According to HSE06, MgTa2O6 (space group C2/m) has a theoretical density of 7.184 g cm⁻³, a mean nearest-neighbour distance of 1.878 Å, an a-axis lattice constant of 9.842 Å, a b lattice parameter of 3.763 Å, a length of lattice vector c of 6.669 Å and a β angle of the conventional unit cell of 115.5 deg.
At the HSE12 level, hexagonal Mg4Cu2SnGe (space group P-6m2, #187) shows a density of states N(E) averaged over approximately E_F ± 0.2 eV of 0.259 states/eV per atom.
According to MACE-MPA-0 (machine-learned potential), rhombohedral V4Mo3 (space group R-3m, #166) (remark: without LO-TO splitting) has a highest optical phonon frequency at Γ of 267 cm-1.
At the PBEsol level, CoSn (space group P21/m) (on the lattice of AuSn) shows a density of states N(E) averaged over approximately E_F ± 0.2 eV of 1.081 states/eV per atom, a Fermi-surface average of v_F of 2.822 10⁵ m/s, a spin polarization around the Fermi energy of -55.38 % and a highest spin moment of any atom of 1.546 μB.
At the r2SCAN level, monoclinic aluminum phosphate (space group P2/c, #13) shows a theoretical band gap of 6.07 eV. Measurements on AlPO4 (phase not stated) find an optical gap of 8.1 eV.
According to SCAN, tetragonal CdInAlTe4 (space group I-4, #82) has an electron effective mass m* of 0.15 m₀.
According to r2SCAN, SnZnSeTe (space group Pm) has a ΔH_f of -0.38 eV per atom.
According to r2SCAN, CdGeBi2 (space group I-42d) (on the lattice of CdPbBi2) has a density of states N(E) averaged over approximately E_F ± 0.2 eV of 0.136 states/eV per atom.
According to HSE06+D3(BJ), rhombohedral Bi3InS6 (space group R3m, #160) (+4.5% (0001) biaxial strain) has a theoretical direct band gap of 0.955 eV, an E(ε) − E(0) of 33.00 meV/atom and an average in-plane stress (tensile positive) of 4.745 GPa.
At the LDA level, cubic IrPtGe (space group F-43m, #216) shows a volume of 15.5 Å3/atom.
According to PET-MAD-S 1.6 (machine-learned potential), monoclinic Cu5Sb (space group C2/m, #12) has a ΔH_f of 0.10 eV per atom.
According to PBEsol, cubic CdAu2Sn (space group Fm-3m, #225) (remark: without LO-TO splitting) has a highest optical phonon frequency at Γ of 100 cm-1.
According to BEEF-vdW, rhombohedral Ti4WMo3C4 (space group R3m, #160) has a volume of 12.7 Å3/atom.
According to PBEsol, palmierite-type Ba3Nb2O8 (space group R-3m) (-2.4% biaxial strain in the (0001) plane, other dimensions held) has an E(ε) − E(0) of 9.050 meV/atom and an average in-plane stress (tensile positive) of -3.767 GPa.
According to r2SCAN, AuCu (space group P-6m2) has a volume of 14.9 Å3/atom. Experimentally, AuCu (P4/mmm) has a volume of 14.39 Å³/atom (diffraction).
At the r2SCAN level, K2NiF4-type Sr2VO4 (+2.4% (100) biaxial strain) shows a length of lattice vector c of 13.01 Å, a theoretical density of 5.098 g cm⁻³, a mean nearest-neighbour distance of 2.128 Å, a shortest Sr–neighbor distance in the first coordination shell of 2.577 Å, a longest center-to-vertex distance in the Sr coordination polyhedron of 2.718 Å and a strain component in the direction normal to (100) of -1.415 %. When unstrained Sr2VO4 (I4/mmm) is measured, a = 3.837, c = 12.569 Å (single crystal, single-crystal diffraction).